MoTiS$_2$Te$_2$ in P3m1, no. 156 was studied in rVV10 (remark: without LO-TO splitting), where its maximum zone-center phonon frequency (no LO-TO splitting) equals 374 cm-1. Within PBEsol, ordered InP$_{0.6}$Sb$_{0.4}$ in Imm2, no. 44 (remark: without LO-TO splitting) is found to have a maximum zone-center phonon frequency (no LO-TO splitting) of 322 cm-1. Within PBEsol, HgCu$_2$GeTe$_2$SSe in Cm, no. 8 (-1.2% strain applied along the [001] axis) is found to have a computed band gap of 0.00 eV. Within PBEsol, NiFe$_7$ in R-3m, no. 166 is found to have a density of electronic states g(E) within roughly 0.2 eV on either side of the Fermi level of 1.223 states/eV per atom, a near-E$_F$ spin polarization of -13.39 %, a G$_H$ of 90.90 GPa, a Hill-averaged Young's modulus of 233.2 GPa, a c$_{11}$ of 316.1 GPa and a c$_{12}$ of 118.8 GPa. Within r2SCAN+rVV10, PtCoSe$_4$ in P2/m, no. 10 (+3% strain applied along the [010] axis) is found to have a density of electronic states g(E) within roughly 0.2 eV on either side of the Fermi level of 0.289 states/eV per atom, an energy difference ΔE with respect to the unstrained lattice of 7.425 meV per atom and a uniaxial tensile stress (negative in compression) of 4.174 GPa. CuBeGe$_2$As$_4$ in I-42m, no. 121 was studied in r2SCAN+SOC, where its computed band gap equals 0.00 eV. Within SevenNet-0 (machine-learned potential), YHfNbO6 in P-31c is found to have a G$_H$ of 60.14 GPa, a Hill-averaged Young's modulus of 157.9 GPa, a c$_{11}$ of 259.1 GPa, a c$_{12}$ of 131.7 GPa, a c$_{13}$ of 99.78 GPa and a c$_{33}$ of 149.9 GPa. Experiment gives unstrained La2O3 (P-3m1) a = 3.93, c = 6.139 Å (powder X-ray diffraction) and a density of 6.51 g/cm³ (theoretical full density). Within r2SCAN, hexagonal lanthanum oxide (biaxial ε$_∥$ = +0.8%, (10-10) plane) is found to have a c lattice constant of 6.169 angstrom, a calculated density of 6.561 g cm⁻³, a mean NN distance of 2.428 angstrom, a minimum distance from La to its nearest neighbors of 2.364 angstrom, a longest La bond length in the first coordination shell of 2.754 angstrom and a strain along the (10-10) plane normal of -0.905 %. Within r2SCAN+rVV10, FeInPbF$_6$ in P3m1, no. 156 (remark: doubtful) is found to have a CBM effective mass of 8.23 m_0. Within r2SCAN+SOC, SnMo$_2$N in P6$_3$/mmc, no. 194 is found to have a density of electronic states g(E) within roughly 0.2 eV on either side of the Fermi level of 0.748 states/eV per atom. Within PBEsol, wolframite InTaO4 in P2/c (+1% biaxial strain in the (001) plane, other dimensions held) is found to have a frequency of the lowest Γ-point optical mode (negative values denote imaginary frequencies) of 102.1 cm-1. Within BEEF-vdW, AlPdO$_2$ in R-3m, no. 166 is found to have a density of electronic states g(E) within roughly 0.2 eV on either side of the Fermi level of 0.137 states/eV per atom, a G$_H$ of 92.32 GPa, a Hill-averaged Young's modulus of 235.9 GPa, a c$_{11}$ of 313.0 GPa, a c$_{12}$ of 95.96 GPa and a c$_{13}$ of 64.03 GPa. Within r2SCAN+D3(BJ), SbSe2S3F in P1 is found to have an atomic volume of 24.6 Å^3/atom. Within r2SCAN+D3(BJ), InBiS$_3$ in Cmc2$_1$, no. 36 is found to have a frequency of the lowest Γ-point optical mode (negative values denote imaginary frequencies) of 24.62 cm-1. Within LDA+U+SOC, ScGdO$_2$ in R-3m, no. 166 (external pressure of 8 GPa) is found to have a net magnetization of 1.74 μ_B/atom. Nb$_2$SrBa$_3$O$_9$ in P-3m1, no. 164 was studied in r2SCAN, where its average high-frequency dielectric constant equals 4.226, its mean long-wavelength refractive index equals 2.056 and its birefringence n$_∥$ − n$_⊥$ relative to the optic axis equals -0.082.